Simulation summary

Q: What does r²SCAN give for AuScC (P63mc, No. 186) (remark: doubtful)?
A: The mean electron effective mass is 0.33 m_e.

Task: estimate the HSE06@PBE result for Be2SrN2 (I4/mcm, No. 140).
Answer: calculated smallest direct gap 3.405 eV

Q: What does SCAN give for ordered AlP0.75As0.25 (R3m, No. 160) (remark: doubtful: it includes the strain energy of another functional's geometry)?
A: The formation energy is -0.71 eV/atom.

Task: estimate the GGA-PBEsol result for ZnKSb (P63/mmc, No. 194) (remark: doubtful).
Answer: lattice constant c 10.44 Å
When ZnKSb (P63/mmc) is measured, a = 4.54, c = 10.5 Å (diffraction).

Q: What does GGA-PBEsol give for ordered K0.75Li0.25Br (Pm-3m, No. 221)?
A: The transverse speed of sound in a polycrystal is 1.784 km/s and the elastic Debye temperature is 186.4 K.

Q: What does PET-OMAD-S (machine-learned potential) give for chalcopyrite copper aluminium disulphide?
A: The elastic constant C44 is 46.32 GPa, the Poisson's ratio (Hill average) is 0.333, the longitudinal speed of sound in a polycrystal is 6.076 km/s, the transverse speed of sound in a polycrystal is 3.043 km/s and the elastic Debye temperature is 387.4 K.

Q: What does LDA give for ordered LiAl0.5Ga0.5Te2 (I-4, No. 82)?
A: The bulk modulus is 33 GPa.

Q: What does PET-OMAD-S (machine-learned potential) give for Al2BP3 (P3m1, No. 156) (remark: without LO-TO splitting)?
A: The highest zone-center phonon frequency is 699 cm-1.

Task: estimate the GGA-PBE result for AlIn2N3 (P-3m1, No. 164).
Answer: volume 11.5 Å³/atom

Task: estimate the GGA-PBEsol result for VTi2CN2 (I4/mmm, No. 139).
Answer: elastic constant C33 590.7 GPa, elastic constant C44 176.0 GPa, Drude plasma energy (mean over directions) 5.743 eV, Drude plasma energy (in the basal plane) 6.719 eV, Drude plasma energy (along c) 2.942 eV and resistivity times mean free path, ρλ (mean over directions) 8.368 10⁻¹⁶ Ω m²

Task: estimate the r²SCAN result for AlKSi (F-43m, No. 216) (remark: doubtful: it includes the strain energy of another functional's geometry).
Answer: formation energy 0.35 eV/atom

Task: estimate the PBE+D3(BJ) result for cubic sodium monosulfide (at a pressure of 6 GPa).
Answer: volume 19.3 Å³/atom
Experiment gives Na2S (Fm-3m) at ambient pressure a volume of 23.39 Å³/atom (diffraction).

Task: estimate the r²SCAN result for C15 Pt2Ca.
Answer: phonon-limited resistivity at 300 K 26.5 μΩ cm

Task: estimate the TPSS result for Os2RuTi3 (P-3m1, No. 164).
Answer: density of states within about 0.4 eV of the Fermi level 0.233 states/eV per atom and energy of mixing from TiOs and TiRu in the Pm-3m structure -0.568 meV/atom

Task: estimate the GGA-PBEsol result for PtIr3 (P-6m2, No. 187).
Answer: lowest optical phonon at the zone centre (negative if imaginary) 64.06 cm⁻¹, resistivity from phonons at 300 K (in the basal plane) 15.99 μΩ cm, resistivity from phonons at 300 K (along c) 14.71 μΩ cm, electron-phonon coupling constant λ 0.705 and electrons' mean free path at 300 K 3.316 nm

Task: estimate the PET-OMAD-S (machine-learned potential) result for LiI (Fm-3m).
Answer: volume 25.7 Å³/atom
In experiments on it, the volume is 27.00 Å³/atom (diffraction).